Computed values

| formula | space group | experiment | method | calculated E_gap [eV] |
|---|---|---|---|---|
| C17H15BrN2O2 | P-1 | - | DFT-HSE06 | 3.8 |
| orthorhombic EuZrS3 | Pnma, No. 62 | optical gap = 1.09 eV (at an unstated temperature, by ultraviolet-visible-near-infrared spectroscopy) | DFT-HSE06 | 0.9 |